Simulation summary

r2SCAN predicts that TaTiRu2Co2 [Imm2] has a lattice constant a of 4.768 Å, a lattice constant b of 4.981 Å, a lattice constant c of 6.918 Å, a density of 11.09 g/cm³, a mean distance to the nearest neighbour of 2.537 Å and a shortest distance from Ru to its first shell of neighbours of 2.429 Å.

PBE predicts that Zr3Cu2Zn [Fd-3m] (at 6 GPa) has a density of states within about 0.4 eV of the Fermi level of 0.957 states/eV per atom.

PBE predicts that SrTaNb₂O₆ [Amm2] has a formation energy of -2.27 eV per atom.

PBEsol predicts that Fe3Co5 [Pmm2] (+0.8% biaxial strain in the (010) plane) (remark: doubtful) has a longest distance from Co to its first shell of neighbours of 2.473 Å and a strain normal to the (010) plane of -0.238 %.

r²SCAN0 predicts that trisodium vanadate [I-42m] (+0.8% biaxial strain in the (001) plane) has a calculated smallest direct gap of 6.757 eV.

HSE06@PBE gives InGaAlN₃ [Cmc2₁] (at 2.5 GPa) a calculated smallest direct gap of 2.664 eV.

PET-MAD-S 1.6 (machine-learned potential) gives Au₃CuBi₄ [P2/m] a lowest optical phonon at the zone centre (negative if imaginary) of 28.65 cm⁻¹.

PBE predicts that In₂AlPSb₂ [Cm] (-0.8% biaxial strain in the (001) plane) has a volume of 30.2 Å³ per atom.

HSE06@PBE predicts that monoclinic hafnia [P2₁/c] (-3% uniaxial strain along [001], other dimensions held) has a calculated band gap of 6.13 eV. When unstrained HfO2 (monoclinic, P21/c) is measured, the band gap is 5.8 eV.

PBE+D3 gives Li2Sn2C3 [R3m] (at 6 GPa) a density of states within about 0.2 eV of the Fermi level of 0.318 states/eV per atom.

PBE gives Sr₂VSbO₆ [P4/mmm] a net magnetic moment of 0.20 μB per atom.

PBE predicts that PbHg₄S₅ [Imm2] (-2% biaxial strain in the (100) plane) has a hole mass (harmonic mean over directions) of 1.937 m_e, an energy relative to the unstrained cell of 4.669 meV/atom and a mean in-plane stress, positive in tension of -1.297 GPa.

GW (G0W0 from PBEsol) gives ordered Al₀.₇₅Ga₀.₂₅As [P-43m] (-2.25% biaxial strain in the (111) plane) a calculated smallest direct gap of 1.620 eV. When unstrained Al0.75Ga0.25As (alloy, F-43m) is measured, the smallest direct gap is 2.42 eV (300 K, Schottky barrier photoresponse).

PBEsol gives TaZn₂ [Fd-3m] (-1% uniaxial strain along [111]) a volume of 14.3 Å³ per atom.

r2SCAN gives LaPdFeGe2 [F222] (-2.4% biaxial strain in the (001) plane, other dimensions held) a net magnetic moment of 0.00 μB per atom.

PBE+D3(BJ) predicts that Sn3S2Se4 [C2/m] (+1% biaxial strain in the (100) plane) has a volume of 24.8 Å³ per atom.

rVV10 predicts that NbWMo₂Te₈ [P-6m2] has a formation energy of -0.17 eV per atom.

PBE+U gives MnFeB2O6 [P-1] a largest spin moment on one atom of 4.340 μB.

PBE predicts that CuGaAsBr [I2₁2₁2₁] (-2.25% uniaxial strain along [100]) has a lattice constant a of 5.715 Å, a lattice constant b of 6.024 Å, a lattice constant c of 11.50 Å, a density of 4.832 g/cm³, a mean distance to the nearest neighbour of 2.442 Å and a shortest distance from Cu to its first shell of neighbours of 2.351 Å.

PBEsol predicts that In2Te5 [I4/m] (remark: doubtful) has a mean electronic relative permittivity of 16.22 and a long-wavelength refractive index (mean over directions) of 4.028.

HSE06@PBE predicts that phosgenite-type Pb₂CO₃Br₂ (at 2.5 GPa) has a calculated band gap of 3.71 eV.

PBE predicts that ZrNiSi₂ [Pmn2₁] (-0.75% biaxial strain in the (100) plane) has a volume of 14.4 Å³ per atom.

PBEsol predicts that Li2VBiO6 [R3] (remark: doubtful) has a mean electron effective mass of 0.66 electron masses.

PBE gives Na₂Bi₂SO₃ [Imm2] (at 1 GPa) (remark: doubtful) a shortest distance from Bi to its first shell of neighbours of 2.247 Å.

PBE predicts that Al₂GaNP₂ [P3m1] (at 3 GPa) has a calculated band gap of 0.00 eV.

MACE-MPA-0 (machine-learned potential) gives SiZr₂TiO₈ [Pmm2] a formation energy of -2.99 eV per atom.

r2SCAN predicts that AgCuCo [I4mm] (at 3 GPa) has a net magnetic moment of 0.59 μB per atom.

r2SCAN gives ordered MgSe₀.₅Te₀.₅ [R3m] a lowest optical phonon at the zone centre (negative if imaginary) of 50.18 cm⁻¹.

PBE predicts that fct CoPt (at 1.5 GPa) has a density of states within about 0.2 eV of the Fermi level of 1.061 states/eV per atom, a mean Fermi velocity of 3.959 10⁵ m/s, a spin polarisation near the Fermi level of -62.02 % and a largest spin moment on one atom of 1.838 μB. In experiments on CoPt (P4/mmm), the ordered moment is 1.7 μB (for Co, on a powder).

PET-OMAD-S (machine-learned potential) predicts that TiTe2 [Fd-3m] (on the lattice of SnTe2) (remark: without LO-TO splitting) has a highest zone-center phonon frequency of 230 cm⁻¹.

SevenNet-0 (machine-learned potential) predicts that RuZr₃Ni₂Si₃ [P3m1] has a lowest optical phonon at the zone centre (negative if imaginary) of 72.57 cm⁻¹.

PET-OMAD-S (machine-learned potential) predicts that PbGe₂C [P-6m2] has a formation energy of 0.66 eV per atom.